r2SCAN gives SrCa2Zn2Ga2 [R-3m] a phonon-limited resistivity at 300 K of 44.2 μΩ cm.

r2SCAN predicts that RhAg3 [P63/mmc] has a density of 10.82 g/cm³, a mean distance to the nearest neighbour of 2.826 Å, a lattice constant a of 5.702 Å, a lattice constant c of 4.649 Å and a mean distance from the Ag site to its 12 nearest neighbours of 2.851 Å.

r2SCAN predicts that Ba2Au3Si [Pmm2] (remark: without LO-TO splitting) has a highest zone-center phonon of 313 cm⁻¹.

PET-MAD-S 1.6 (machine-learned potential) predicts that Ga2In2N3As [P3m1] has an elastic constant C44 of 38.70 GPa, a Poisson's ratio (Hill average) of 0.328, a longitudinal speed of sound in a polycrystal of 5.383 km/s, a transverse speed of sound in a polycrystal of 2.724 km/s and an elastic Debye temperature of 360.7 K.

mBEEF gives ordered AlP0.6Sb0.4 [R3m] a calculated smallest direct gap of 1.024 eV.

N12 gives CuCaSi3 [I4mm] a volume of 16.0 Å³ per atom.

SOGGA gives platinum ditelluride (PtTe2) [Pa-3] a volume of 23.4 Å³ per atom. When PtTe2 (P-3m1) is measured, the volume is 24.43 Å³/atom (diffraction).

DD-r2SCANH predicts that ordered VI0.25Br1.75 [P3m1] (remark: not the ground state) has a largest spin moment on one atom of 2.745 μB.

sX-LDA predicts that PTaO4 [Amm2] has a calculated band gap of 2.56 eV.

HSE06 gives OsYH6 [R-3m] a magnetic moment of 0.12 μB per atom.

r2SCAN gives ordered MnFeHf0.5Zr0.5Si2 [C222] a calculated band gap of 0.00 eV.

HSE06 predicts that In2Al3As3Bi2 [R3m] has a density of states within about 0.2 eV of the Fermi level of 0.045 states/eV per atom.

HISS predicts that Ga2CuLiSe4 [I-4] (uniaxially strained by +0.75% along [110]) has a calculated smallest direct gap of 2.549 eV.

PET-OMat-S (machine-learned potential) predicts that CdPdAu6 [I4/mmm] (at 6 GPa) has a lowest optical phonon at the zone centre (negative if imaginary) of 55.08 cm⁻¹.

r2SCAN-L gives Zn5CdS5Se [P3m1] a hole mass (harmonic mean over directions) of 0.478 m_e.

PBEsol gives InPdAu [C2/m] a phonon-limited resistivity at 300 K of 11.9 μΩ cm.

HSE06 gives MgHfO3 [R3c] a calculated band gap of 6.92 eV.

PBEsol gives BaLaAgS3 [Cmcm] (+3% uniaxial strain along [001], other dimensions held) (remark: without LO-TO splitting) a highest zone-center phonon of 262 cm⁻¹.

HSE06 gives AlWNb [Imma] a lowest optical phonon at the zone centre (negative if imaginary) of 85.13 cm⁻¹.

r2SCAN predicts that SnAgSc [Imm2] (cell parameters taken from ScAgGa) has a density of states within about 0.4 eV of the Fermi level of 0.499 states/eV per atom and a highest zone-centre vibration of the computed cell of 269.8 cm⁻¹.

PET-OMat-S (machine-learned potential) predicts that BAl3P2Sb2 [Cm] has a formation energy of -0.08 eV per atom.

LDA gives MoCrV10 [C2/m] (remark: doubtful: it includes the strain energy of another functional's geometry) an energy of mixing from V5Cr and V5Mo in the Cmmm structure of 5.210 meV/atom.

r2SCAN gives ordered Zn2PbSe2Te0.5S0.5 [Cm] a density of 5.709 g/cm³, a mean distance to the nearest neighbour of 2.493 Å, a lattice constant a of 15.19 Å, a lattice constant b of 4.025 Å, a lattice constant c of 12.20 Å and a β of the conventional cell of 116.1 °.

HSE06 predicts that SrIrNiB2 [I-4m2] has a formation energy of -0.43 eV per atom.

r2SCAN+D3(BJ) gives SbTe2 [C2/m] a volume of 34.0 Å³ per atom.

HSE06 predicts that ZnAuHf4N2 [P-6m2] has a volume of 15.8 Å³ per atom.

optPBE-vdW predicts that CaAuAs [P-6m2] has a volume of 23.5 Å³ per atom.

r2SCAN gives Nb3Co2In3 [P-62m] a calculated band gap of 0.00 eV.

HSE06 gives Hf3ScN4 [Pm-3m] a calculated band gap of 0.00 eV.

PBEsol predicts that wurtzite-stannite ZnAg2SiS4 (biaxially strained by +2% in the (001) plane) has an energy relative to the unstrained cell of 5.674 meV/atom and a mean in-plane stress, positive in tension of 2.224 GPa.

MACE-MPA-0 (machine-learned potential) gives KCsAsH [P3m1] (cell parameters taken from CsKPH) (remark: without LO-TO splitting) a highest zone-center phonon of 1895 cm⁻¹.

r2SCAN predicts that SnPbBa2O6 [C2/m] (remark: without LO-TO splitting) has a highest zone-center phonon of 691 cm⁻¹.